Simulation summary

Li2SnS3 (C2/c) by r2SCAN+rVV10 => volume 18.0 Å³ per atom [measured: volume 18.06 Å³/atom (296 K, diffraction)]
NbN (P-62m) by r2SCAN => volume 11.5 Å³ per atom [measured: NbN (Fm-3m): volume 10.57 Å³/atom (diffraction)]
monoclinic NaYO2 (C2/c) by r2SCAN => volume 13.6 Å³ per atom [measured: volume 13.62 Å³/atom (diffraction)]
rhombohedral Bi2MnTe4 (R-3m) by optB88-vdW => volume 32.3 Å³ per atom [measured: volume 31.69 Å³/atom (diffraction)]
monoclinic LiMnO2 (C2/m) by r2SCAN => volume 9.2 Å³ per atom [measured: LiMnO2 (Pmmn): volume 9.23 Å³/atom (diffraction)]
tetragonal AgZn2InTe4 (I-42m) by r2SCAN+rVV10 => volume 30.7 Å³ per atom
tetragonal BaCu2O2 (I4_1/amd) by r2SCANh => volume 16.4 Å³ per atom [measured: volume 16.48 Å³/atom (diffraction)]
V-phase Sc2AlSi2, spin-paired calculation by r2SCAN+rVV10 => volume 17.2 Å³ per atom
monoclinic Cu3POSe3 (Cm) by r2SCAN => volume 18.9 Å³ per atom
LaScNiP2 (P-3m1) by r2SCAN => volume 19.1 Å³ per atom
Co2NiGe2 (Pmma) by PBEsol => volume 12.1 Å³ per atom
wurtsalt ZnZrN2 by r2SCANh => volume 12.2 Å³ per atom